## hexagonal silver monoiodide (AgI) (space group P6_3mc), started as P63mc
PBE+D3(BJ) results
length of lattice vector a: 4.436 angstrom
lattice constant c: 14.60 angstrom
density ρ: 6.267 g cm⁻³
mean nearest-neighbour distance: 2.876 angstrom
minimum pair distance r_min around Ag sites: 2.875 angstrom
measured: AgI (α (hexagonal), P63mc): density = 5.683 g/cm³ (303 K)

## diamond-cubic germanium, at 3 GPa
GGA-PBE results
length of lattice vector a: 5.672 angstrom
density ρ: 5.288 g cm⁻³
mean nearest-neighbour distance: 2.456 angstrom
⟨d⟩ from the Ge site to its 4 NNs: 2.456 angstrom
measured: Ge (diamond cubic, Fd-3m) at ambient pressure: density = 5.35 g/cm³ (given as specific gravity); Ge (diamond, Fd-3m) at ambient pressure: a = 5.66 Å

## TlGaSeTe (space group Fmmm)
GGA-PBE results
length of lattice vector a: 6.752 angstrom
unit-cell parameter b: 11.86 angstrom
lattice constant c: 12.09 angstrom
density ρ: 6.596 g cm⁻³
mean nearest-neighbour distance: 2.750 angstrom

## TiReS4 (space group P-6m2), at 2 GPa
rev-vdW-DF2 results
length of lattice vector a: 3.254 angstrom
lattice constant c: 11.47 angstrom
density ρ: 5.719 g cm⁻³
mean nearest-neighbour distance: 2.406 angstrom

## orthorhombic NbV2Si6 (space group C222), at 2 GPa
GGA-PBEsol results
length of lattice vector a: 4.631 angstrom
unit-cell parameter b: 7.955 angstrom
lattice constant c: 6.392 angstrom
density ρ: 5.123 g cm⁻³
mean nearest-neighbour distance: 2.484 angstrom
smallest first-neighbour distance of vanadium: 2.483 angstrom

## tetragonal vanadium(IV) oxide (VO2) (space group I4/mmm), no spin
GGA-PBEsol results
length of lattice vector a: 9.782 angstrom
lattice constant c: 5.797 angstrom
density ρ: 1.986 g cm⁻³
mean nearest-neighbour distance: 1.756 angstrom
measured: VO2 (P21/c): density = 4.65 g/cm³

## rhombohedral ordered YSc0.5In0.5N2 (space group R3m)
GGA-PBEsol results
length of lattice vector a: 3.352 angstrom
lattice constant c: 32.23 angstrom
density ρ: 6.252 g cm⁻³
mean nearest-neighbour distance: 2.334 angstrom
smallest first-neighbour distance of yttrium: 2.370 angstrom
maximum distance from Y to its first-shell neighbors: 2.413 angstrom

## tetragonal ordered Sn0.6Ge0.4 (space group P4/mbm)
r2SCAN meta-GGA results
length of lattice vector a: 7.977 angstrom
lattice constant c: 3.769 angstrom
density ρ: 6.944 g cm⁻³
mean nearest-neighbour distance: 3.008 angstrom
smallest first-neighbour distance of germanium: 2.996 angstrom
maximum distance from Ge to its first-shell neighbors: 3.289 angstrom

## tetragonal ScSbGe2Te2 (space group P4mm), -0.5% biaxial strain in the (001) plane
GGA-PBEsol results
length of lattice vector a: 3.894 angstrom
lattice constant c: 9.108 angstrom
density ρ: 6.818 g cm⁻³
mean nearest-neighbour distance: 2.895 angstrom
smallest first-neighbour distance of germanium: 2.754 angstrom
maximum distance from Ge to its first-shell neighbors: 2.941 angstrom

## tetragonal Sr2HfPbO6 (space group P4/mmm), at 6 GPa
GGA-PBEsol results
length of lattice vector a: 5.802 angstrom
lattice constant c: 4.118 angstrom
density ρ: 7.869 g cm⁻³
mean nearest-neighbour distance: 2.205 angstrom
⟨d⟩ from the Pb site to its 6 NNs: 2.078 angstrom

## tetragonal scandium orthotantalate (ScTaO4) (space group P-4m2)
GGA-PBEsol results
length of lattice vector a: 3.482 angstrom
lattice constant c: 5.138 angstrom
density ρ: 7.729 g cm⁻³
mean nearest-neighbour distance: 2.012 angstrom
minimum pair distance r_min around Ta sites: 1.976 angstrom

## NbTi2O6 (space group P-3m1)
GGA-PBE results
length of lattice vector a: 3.492 angstrom
lattice constant c: 8.365 angstrom
density ρ: 5.349 g cm⁻³
mean nearest-neighbour distance: 2.053 angstrom

## vacancy-ordered double perovskite rubidium hexabromostannate(IV)
GGA-PBE results
length of lattice vector a: 11.00 angstrom
density ρ: 3.839 g cm⁻³
mean nearest-neighbour distance: 2.926 angstrom
smallest first-neighbour distance of bromine: 2.651 angstrom
maximum distance from Br to its first-shell neighbors: 2.651 angstrom
measured: a = 10.6 Å (J1_1 (K2PtCl6 type), diffraction)

## V3PdCu3Mg (space group P4mm), -1.2% biaxial strain in the (001) plane
GGA-PBEsol results
length of lattice vector a: 3.721 angstrom
lattice constant c: 7.588 angstrom
density ρ: 7.496 g cm⁻³
mean nearest-neighbour distance: 2.574 angstrom
smallest first-neighbour distance of magnesium: 2.575 angstrom
maximum distance from Mg to its first-shell neighbors: 2.800 angstrom

## Co2Pt3Si10 (space group I4/mmm)
r2SCAN meta-GGA results
length of lattice vector a: 3.860 angstrom
lattice constant c: 29.06 angstrom
density ρ: 7.547 g cm⁻³
mean nearest-neighbour distance: 2.373 angstrom
smallest first-neighbour distance of silicon: 2.313 angstrom
maximum distance from Si to its first-shell neighbors: 2.729 angstrom

## orthorhombic ordered Ta0.5Nb0.5P (space group Imm2), -1% biaxial strain in the (001) plane
GGA-PBE results
length of lattice vector a: 3.298 angstrom
unit-cell parameter b: 3.313 angstrom
lattice constant c: 11.54 angstrom
density ρ: 8.842 g cm⁻³
mean nearest-neighbour distance: 2.530 angstrom
smallest first-neighbour distance of tantalum: 2.531 angstrom

## trigonal Bi6Te5Se (space group P3m1), +2% uniaxial strain along [1-100]
PBE+D3(BJ) results
length of lattice vector a: 4.451 angstrom
lattice constant c: 23.44 angstrom
density ρ: 8.245 g cm⁻³
mean nearest-neighbour distance: 3.085 angstrom
smallest first-neighbour distance of bismuth: 3.054 angstrom
maximum distance from Bi to its first-shell neighbors: 3.258 angstrom

## half-Heusler titanium cobalt antimonide, +2.4% biaxial strain in the (111) plane
GGA-PBE results
length of lattice vector a: 5.948 angstrom
density ρ: 7.221 g cm⁻³
mean nearest-neighbour distance: 2.503 angstrom
smallest first-neighbour distance of cobalt: 2.482 angstrom
maximum distance from Co to its first-shell neighbors: 2.606 angstrom
strain component in the direction normal to (111): -1.864 %
measured: unstrained TiCoSb (C1b half-Heusler, F-43m): a = 5.883 Å (X-ray powder diffraction)

## Sc4AlInN6 (space group C2/m), +0.5% uniaxial strain along [010]
GGA-PBEsol results
length of lattice vector a: 5.460 angstrom
unit-cell parameter b: 9.415 angstrom
lattice constant c: 5.453 angstrom
density ρ: 5.098 g cm⁻³
mean nearest-neighbour distance: 2.164 angstrom
smallest first-neighbour distance of nitrogen: 2.064 angstrom

## hexagonal NbMnSi (space group P-62m)
GGA-PBEsol results
length of lattice vector a: 6.365 angstrom
lattice constant c: 3.436 angstrom
density ρ: 7.270 g cm⁻³
mean nearest-neighbour distance: 2.436 angstrom
smallest first-neighbour distance of niobium: 2.579 angstrom
maximum distance from Nb to its first-shell neighbors: 2.852 angstrom
measured: a = 6.416, c = 3.553 Å (diffraction)

## orthorhombic GeAs2S2Te2 (space group Imm2), at 2 GPa
r2SCAN meta-GGA results
length of lattice vector a: 5.372 angstrom
unit-cell parameter b: 5.641 angstrom
lattice constant c: 11.14 angstrom
density ρ: 5.332 g cm⁻³
mean nearest-neighbour distance: 2.424 angstrom
smallest first-neighbour distance of germanium: 2.227 angstrom

## monoclinic ordered WSe1.5S0.5 (space group Cm), -1.5% biaxial strain in the (100) plane
PBE+D3(BJ) results
length of lattice vector a: 12.88 angstrom
unit-cell parameter b: 3.204 angstrom
lattice constant c: 5.545 angstrom
density ρ: 9.336 g cm⁻³
mean nearest-neighbour distance: 2.462 angstrom
smallest first-neighbour distance of selenium: 2.521 angstrom

## V4NiAs (space group P4/mcc)
GGA-PBE results
length of lattice vector a: 5.773 angstrom
lattice constant c: 4.867 angstrom

## SrSnS3 (space group Amm2)
GGA-PBE results
length of lattice vector a: 5.263 angstrom
unit-cell parameter b: 7.539 angstrom
lattice constant c: 6.438 angstrom
density ρ: 3.933 g cm⁻³
mean nearest-neighbour distance: 2.685 angstrom
smallest first-neighbour distance of tin: 2.566 angstrom